| Crystal | Space group | System | Theory | Remark | Result | lab value |
|---|---|---|---|---|---|---|
| RePt$_3$ intermetallic | P6$_3$/mmc | - | LDA+SOC | doubtful | DOS within ~0.2 eV of E$_F$ 0.953 states/eV per atom | - |
| Pt$_4$Ba$_2$GeSb$_3$ | P$\bar{4}$m2 | (110) in-plane biaxial strain of +0.8% | PBEsol | - | elastic strain energy 1.038 meV/atom; mean in-plane stress (negative in compression) 0.984 GPa | - |
| NbCo$_2$ intermetallic | P6$_3$/mmc | (10$\bar{1}$0) in-plane biaxial strain of -1.5% | PBEsol | - | unit-cell parameter c 7.536 Å; theoretical density 9.692 g/cm3; mean nearest-neighbour distance 2.445 Å; minimum first-shell coordination distance d$_{min}$ of Nb 2.709 Å; first-shell Nb bond distance (max.) 2.909 Å; out-of-plane strain normal to (10$\bar{1}$0) 1.221 % | - |
| Sc$_3$TeS$_2$ | P$\bar{3}$m1 | under 3 GPa pressure | r2SCAN+D3(BJ) | - | volume per atom 21.3 A^3/atom | - |
| CuP$_2$MoSe$_6$ | C2 | - | optPBE-vdW | - | total magnetic moment per atom 0.30 μB per atom | - |
| AlGaPbBr6 | R3 | +1% uniaxial strain along [11-20] | MS0 | - | computed energy gap 3.11 eV | - |
| CO2 | Pbcn | at 4.5 GPa | r2SCAN+D3(BJ)-ATM | - | CBM effective mass 0.81 m₀ | - |
| HgLi$_2$SiS$_2$Se$_2$ | Ama2 | - | PBEsol | - | directionally averaged hole effective mass (harmonic mean) 0.462 m₀; relative energy E$_{rel}$ (reference: Fmm2 ordering) 9.747 meV/atom | - |
| SrMnSn intermetallic | P4/nmm | under 2 GPa pressure | GAM | - | computed energy gap 0.00 eV | - |
| MnFe$_8$Co$_3$Pt$_4$ intermetallic | P4mm | - | PET-OMat-S (machine-learned potential) | - | elastic stiffness coefficient c$_{44}$ 102.0 GPa; Voigt-Reuss-Hill Poisson ratio ν$_{VRH}$ 0.335; isotropic aggregate V$_P$ 4.922 km/s; polycrystalline shear wave velocity 2.450 km/s; Debye temperature (elastic) 350.8 K | - |
| B$_7$N$_4$P$_3$ | I$\bar{4}$m2 | - | r2SCAN | doubtful | CBM effective mass 0.77 m₀ | - |
| Mn7Fe | Fm-3m | - | r2SCAN | - | ΔE$_f$ 0.52 eV atom⁻¹ | - |
| ordered Sn$_{1.5}$Ge$_{0.5}$Pb$_5$ | R3m | - | PET-MAD-S 1.6 (machine-learned potential) | - | elastic stiffness coefficient c$_{44}$ 11.08 GPa; Voigt-Reuss-Hill Poisson ratio ν$_{VRH}$ 0.338; isotropic aggregate V$_P$ 2.607 km/s; polycrystalline shear wave velocity 1.291 km/s; Debye temperature (elastic) 127.5 K | - |
| scandium hafnium platinum silicide ScHfPt$_4$Si$_2$ | Amm2 | - | vdW-DF3-opt2 | - | volume per atom 15.9 A^3/atom | - |
| K2CdSn | Cmcm | - | LDA | - | bulk modulus B 19 GPa | - |
| Cd6Zn | R-3 | - | r2SCAN-L | doubtful | DOS within ~0.2 eV of E$_F$ 0.376 states/eV per atom | - |
| La3Au2Si4 | C2/m | - | vdW-DF-cx | - | volume per atom 22.5 A^3/atom | - |
| cesium europium telluride CsEuTe$_2$ | P6$_3$/mmc | - | PBEsol | - | DOS within ~0.2 eV of E$_F$ 1.342 states/eV per atom; spin polarisation in the vicinity of the Fermi level 82.15 %; maximum spin magnetic moment on a single atom 6.351 μ_B | - |
| triclinic Hg1 Se2 Sn1 Te2 Zn2 | P1 | - | r2SCAN | - | directionally averaged hole effective mass (harmonic mean) 0.582 m₀ | - |
| yttrium gallium hydride YGaH$_6$ | Fm$\bar{3}$m | - | SevenNet-0 (machine-learned potential) | - | volume per atom 13.8 A^3/atom | - |
| AgAuIn$_4$ intermetallic | Amm2 | - | MACE-MPA-0 (machine-learned potential) | doubtful: the cells may differ in a second way, such as a distortion that only some of them made, so their differences needn't come from the stated change | relative energy E$_{rel}$ (reference: P$\bar{6}$m2 ordering) -15.73 meV/atom | - |
| Zr4Ir2Co | R-3m | - | PBEsol+DMFT | - | largest paramagnetic-state d-shell local moment at long times 0.766 μ_B; maximum short-time (τ = 0) d-shell moment 1.582 μ_B; quasiparticle mass enhancement 1.614 | - |
| Ca$_3$SiO | Imma | (010) in-plane biaxial strain of -3% | MACE-MPA-0 (machine-learned potential) | - | volume per atom 20.7 A^3/atom | unstrained Ca3SiO (Pnma): volume = 20.98 Å³/atom (diffraction) |
| lutetium tin oxide LuSnO | P4/nmm | - | PBEsol+U | - | volume per atom 18.8 A^3/atom | - |